When niningerite (MgS) is calculated with PET-OMAD-S (machine-learned potential), the isotropic aggregate V_P is 7.296 km/s, the speed of sound (shear waves, polycrystal) is 4.482 km/s and the Debye temperature from elastic constants is 568.8 K.
When Li2La2Ti3O10 (I4/mmm) at ambient pressure is measured, the band gap is 3.64 eV (powder). We ran PBE on Li2La2Ti3O10 (I4/mmm) (at 4 GPa) and found that its theoretical electronic band gap is 2.1 eV.
Experiment gives K (Im-3m) a bulk modulus of 3.2 GPa (experimental value quoted from Kittel's table). When body-centered cubic K is calculated with SevenNet-0 (machine-learned potential), the incompressibility is 2 GPa.
We ran PBE+D3(BJ) on MoSeTe (R3m, rhombohedral) and found that its volume is 22 A^3/atom.